First-principles data

RPBE run on fcc Cu finished: density of states within about 0.4 eV of the Fermi level = 0.331 states/eV per atom
PET-OMat-S (machine-learned potential) run on MoRuGe2 in P21 finished: bulk modulus = 174 GPa
SevenNet-l3i5+D3(BJ) (machine-learned potential) run on ScCdInO4 in R3m finished: volume = 14 Å³ per atom
DFT-HSE06 run on Pb3ZrTi2O9 in Pmm2, neutral Pb vacancy defect (Vac_Pb) (site 2 of 2), simulation box of 30 atoms finished: calculated widest gap near the Fermi level = 2.240 eV, calculated gap between filled and empty levels = 1.758 eV
DFT-PBEsol run on ThCr2Si2-type BaPd2As2 in I4/mmm finished: formation energy = -0.8 eV per atom
DFT-PBEsol run on HfZrGe2O8 in C2, In substituting for Ge (site 1 of 2), 1 in 4 (remark: doubtful: it relaxed to a cell whose proportions differ from the given one's by over 8%) finished: substitution energy = 3.0 eV
PET-OMat-S (machine-learned potential) run on Sc2SeTe2, neutral Te vacancy defect (Vac_Te) (6-fold site) in a sheet, pure-element reservoirs, 35-atom supercell finished: formation energy = 3.2 eV
DFT-PBEsol run on NaLiNb2O6 in R3, F dopant on an O site (F_O) (3-fold site), 1/24 substitution finished: calculated widest gap near the Fermi level = 2.605 eV, calculated gap between filled and empty levels = 0.000 eV
MS2 run on BaCuTeF in P4/nmm, (100) surface, 4.3 Å film finished: calculated smallest direct gap = 1.097 eV; vs experiment: bulk BaCuTeF (P4/nmm): band gap 2.3 eV (298 K, bulk sample)
DFT-PBE run on CaZn2Sb2, (10-11) thin film, ~14 Å thick, outermost Zn replaced by Cd finished: mean distance to the nearest neighbour = 2.789 Å, height between the outermost atoms = 11.52 Å, distance from a replaced site to the nearest atom of the rest of the film = 2.735 Å
DFT-HSE06 run on ScAlO3(100) in C2/m, 12.5 Å slab finished: calculated smallest direct gap = 6.261 eV
vdW-DF-cx run on Ti2TaNbRu4 in R-3m, W substituting for Nb, 1 in 4 finished: density of states within about 0.4 eV of the Fermi level = 1.148 states/eV per atom
DFT-r2SCAN run on CdZnTe2 in P3m1, (11-20) surface, 6.6 Å film finished: electron affinity = 3.4 eV
HSEsol run on SnGe3N2Br2, 2D sheet (remark: doubtful) finished: ionization energy = 5.8 eV
DFT-PBE run on Sc2In2AlN5(010) in Imm2, 4.6 Å slab finished: electron affinity = 2.9 eV
vdW-DF-cx run on ScAl4InN6 in Cm finished: calculated band gap = 2.4 eV
DFT-PBEsol run on Ga4AlPAs4 in Imm2 finished: volume = 22 Å³ per atom
DFT-r2SCAN run on AgAsO3 in R-3c finished: volume = 15 Å³ per atom; vs experiment: AgAsO3 (Pca21): volume 13.57 Å³/atom (diffraction)
revPBE run on CaCd3 in Pm-3m, (111) surface, 10.5 Å film finished: surface energy = 0.5 J/m²
DFT-PBE run on cubic V4GaS8(001), 9.8 Å slab finished: work function = 5.1 eV
DFT-PBEsol run on Hf4N3 in I4/mmm, (100) surface, 6.8 Å film finished: calculated band gap = 0.0 eV
DFT-PBEsol run on In3Ga2AlAs3N3 in P3m1 finished: formation energy = -0.1 eV per atom
r²SCAN+rVV10 run on In(0001) in P63/mmc, 13.8 Å slab finished: density of states within about 0.2 eV of the Fermi level = 0.504 states/eV per atom
PBE+rVV10L run on bulk Janus 3R-MoSSe, 2D sheet, 1L (remark: doubtful) finished: electron affinity = 4.4 eV